With HSEsol, we obtain for CsCl-type VRu a volume of 12.8 Å³/atom. As measured, it has a volume of 13.37 Å³/atom (diffraction).
With DFT (PBEsol), we obtain for Al2 In2 Se3 Sr2 Te5 [P1] a volume of 31.6 Å³/atom.
With HSE06 hybrid DFT, we obtain for AgPt5 [P4/mmm] a volume of 15.5 Å³/atom.
With CHGNet 0.3.0 (machine-learned potential), we obtain for Sr6AsN [C2/m] (-2% uniaxial strain along [100]) a volume of 40.4 Å³/atom.
With MACE-MPA-0 (machine-learned potential), we obtain for Cd2Hg3SSe4 [R3m] a volume of 30.0 Å³/atom.
With r2SCAN+D3(BJ), we obtain for SO2Cl2 [Fdd2] (remark: doubtful) a volume of 21.2 Å³/atom.
With DFT (PBEsol), we obtain for Mg2 O6 Ti1 Zr1 [C2/m] a volume of 10.9 Å³/atom.
With MACE-MPA-0+D3(BJ) (machine-learned potential), we obtain for MgCd2O3 [Cc] a volume of 14.9 Å³/atom.
With PET-OMAD-S (machine-learned potential), we obtain for Cd2 Pb1 S2 Se1 [Cm] a volume of 28.7 Å³/atom.
With DFT (PBEsol), we obtain for Ag1 Ir3 Ru2 [P4/mmm] a volume of 14.2 Å³/atom.
Calculations on cubic Mg2Si with r2SCAN0 yield a volume of 20.9 Å³/atom. As measured, it has a volume of 21.34 Å³/atom (diffraction).
Calculations on Hf2NiAl [Pmm2] with optB86b-vdW yield a volume of 17.3 Å³/atom.